We ran CHGNet 0.3.0 (machine-learned potential) on CoPd<sub>3</sub>Cu<sub>2</sub>Sn<sub>6</sub> [P-3m1] (-1% [0001] uniaxial strain) and found that its volume is 20 Å³ per atom.
When SnCuPF [P4/mmm] is calculated with WC, the formation energy is -0.7 eV per atom.
We ran DFT (PBEsol) on CoNi3Ge2Si2 [Pm] (+1.5% uniaxial strain along [001]) and found that its volume is 12 Å³ per atom.
We ran WC on Nb2MnCo3 [P63/mmc] and found that its computed band gap is 0.0 eV.
We ran HSEsol on Cs<sub>2</sub>SrGeI<sub>6</sub> [P4/mmm] (P = 1.5 GPa) and found that its computed smallest direct gap is 1.793 eV.
When K2TaNbO6 [Fm-3m] is calculated with DFT (PBEsol), the computed smallest direct gap is 1.767 eV.
We ran DFT (PBEsol) on Cs<sub>4</sub>LiFeBr<sub>8</sub> [P4/mmm] (+4.5% biaxial (001) strain at constant perpendicular cell length) and found that its largest spin moment on one atom is 2.579 μB, its energy relative to the unstrained cell is 7.761 meV/atom and its mean in-plane stress, positive in tension is 0.623 GPa.
We ran PET-MAD-S 1.6 (machine-learned potential) on PbSnTe<sub>2</sub> [P4/mmm] (-0.75% [100] uniaxial strain) and found that its volume is 34 Å³ per atom.
When an atomically thin sheet of bismuth(III) iodide is calculated with LAK, the ionization energy is 6.8 eV.
When Fe3Al (Fm-3m) is measured, the formation enthalpy is -78 kJ/mol (assessed experimental data). When D03-ordered triiron aluminide is calculated with DFT (PBE), the formation energy is -0.2 eV per atom.
We ran DFT (LDA) on InAlO<sub>3</sub> [C2/m] and found that its volume is 11 Å³ per atom.
When SrSnHf2O6 [Pmm2] is calculated with DFT (PBEsol), the formation energy is -3.0 eV per atom.
When rhombohedral tetraaluminium tricarbide is calculated with HSE06+D3(BJ), the computed smallest direct gap is 2.938 eV.
When unstrained Al2O3 (α, R-3c) is measured, the band gap is 8.7 eV (single crystal). When θ-Al2O3 [C2/m] (+3% uniaxial strain along [010]) is calculated with DFT (PBEsol), the computed smallest direct gap is 4.403 eV.
When Sc<sub>3</sub>AlO<sub>6</sub> [Cm] is calculated with MACE-MPA-0+D3(BJ) (machine-learned potential), the bulk modulus is 142 GPa.
Experimentally, unstrained LiF (NaCl structure, Fm-3m) has a band gap of 13.6 eV. We ran HSE06@PBE on LiF [Fm-3m] (+1.6% uniaxial strain along [001]) and found that its computed band gap is 11.4 eV.